Sc3N2 (P-3m1, no. 164) by PBEsol => bulk elastic modulus 129 GPa
Sn3ZnSe4 (Amm2) by HSE06 => V/N 26.8 Å³/atom
Ti2SSe2Te (P3m1, no. 156) by r2SCAN+rVV10 => V/N 23.0 Å³/atom
BiTiS2 (P-6m2, no. 187) by rSCAN => heat of formation -1.08 eV/atom
Pt3Ti2 (C2/m, no. 12) by r2SCAN => λ 0.834, electronic MFP λe (T = 300 K) 2.258 nm
RuHf2Si2 (Immm, no. 71) by SevenNet-0 (machine-learned potential) => lowest optical-branch frequency at the BZ center (negative for an imaginary mode) 78.61 cm⁻¹
V2Ti (I4/mmm, no. 139) by r2SCAN => ρλ figure of merit for basal-plane transport 5.475 10⁻¹⁶ Ω m², ρλ along the c-axis 9.739 10⁻¹⁶ Ω m²
HfWSi (Ima2) by HISS => electronic density of states near the Fermi level (within about 0.2 eV) 0.327 states/eV per atom
TiSiO4 (titanium orthosilicate) (Cmmm, no. 65) by PET-OMAD-S+D3(BJ) (machine-learned potential) => shear modulus (VRH average) 140.2 GPa, E_Hill 356.2 GPa, νH 0.270, polycrystalline longitudinal elastic wave velocity vl 10.15 km/s, polycrystalline shear wave velocity 5.694 km/s, Debye temperature (elastic) 908.5 K
ScKTe2 (P-3m1, no. 164) by HSE06 => calculated energy band gap 1.67 eV
BiCu2Tl (Pmmn, no. 59) by r2SCAN => electronic density of states near the Fermi level (within about 0.2 eV) 0.354 states/eV per atom
Cd5S4Se (I-4, no. 82) by r2SCAN => heat of formation -0.81 eV/atom
AlGa3InAs2Sb3 (Cm, no. 8), at a pressure of 3 GPa by HSE06 => calculated Eg^dir 1.135 eV
CdSr2PAs (P21/m, no. 11) by PBEsol => bulk elastic modulus 45 GPa
Zn2Ni3Y (Cmmm, no. 65) by PBEsol => polycrystalline longitudinal elastic wave velocity vl 5.311 km/s, polycrystalline shear wave velocity 2.816 km/s, Debye temperature (elastic) 387.8 K
In2Pt3S2 (R-3m, no. 166) by HSE06 (remark: doubtful: it includes the strain energy of another functional's geometry) => heat of formation -0.54 eV/atom
YInOSe2 (P4/nmm) by r2SCAN+D3(BJ)-ATM => calculated energy band gap 1.19 eV
SrCa2O3 (Immm) by r2SCAN (remark: without LO-TO splitting) => ω_max(Γ) 539 cm⁻¹
LiHClBr (Cm, no. 8) by LDA => V/N 18.8 Å³/atom
Ga6AgPt (P-6m2, no. 187) by HSE06 => calculated energy band gap 0.00 eV
ZrN (zirconium nitride) (P-62m, no. 189), +1.2% (0001) biaxial strain by r2SCAN-L => V/N 13.5 Å³/atom; vs experiment: unstrained ZrN (Fm-3m): volume 11.99 Å³/atom (diffraction)
AlAsS3Se (P1, no. 1) by MGGAC => calculated Eg^dir 2.305 eV
Cd2InTlF4Cl2 (I4mm, no. 107) by r2SCAN => a 6.260 angstrom, c 10.78 angstrom, mass density 5.430 g/cm^3, mean nearest-neighbour distance 2.407 angstrom, shortest Cd–X distance (X in the first shell) 2.240 angstrom, d_max from Cd to its first coordination shell 2.534 angstrom
V2TaHfC4 (Cmmm, no. 65) by r2SCAN+SOC => heat of formation -0.66 eV/atom
AlGa3P4 (R3m, no. 160), under uniaxial strain of -2.4% in the [0001] direction by HSEsol => calculated energy band gap 1.90 eV
FeLaBa2O6 (Fm-3m, no. 225) by SevenNet-0 (machine-learned potential) (remark: not the ground state) => polycrystalline longitudinal elastic wave velocity vl 4.351 km/s, polycrystalline shear wave velocity 1.433 km/s, Debye temperature (elastic) 195.1 K
HfCd2O4 (C2/m, no. 12) by r2SCAN => heat of formation -2.25 eV/atom
ZnCaPH (R-3m, no. 166) by rev-vdW-DF2 => bulk elastic modulus 62 GPa
Al2PSb (R3m, no. 160), ε_biax = -4.5% in the (10-10) plane, all other strains zero by CAM-B3LYP => calculated Eg^dir 3.652 eV
Pb4MgSe4S (Immm, no. 71) by PBEsol => V/N 26.4 Å³/atom
Ni2YMgSi2 (P-3m1, no. 164) by PET-OMat-S (machine-learned potential) => shear modulus (VRH average) 60.79 GPa, E_Hill 154.0 GPa, C11 225.7 GPa, C12 78.41 GPa, C13 60.05 GPa, C33 158.9 GPa
SnCaP2O8 (C2/m, no. 12) by PBEsol (remark: without LO-TO splitting) => ω_max(Γ) 1191 cm⁻¹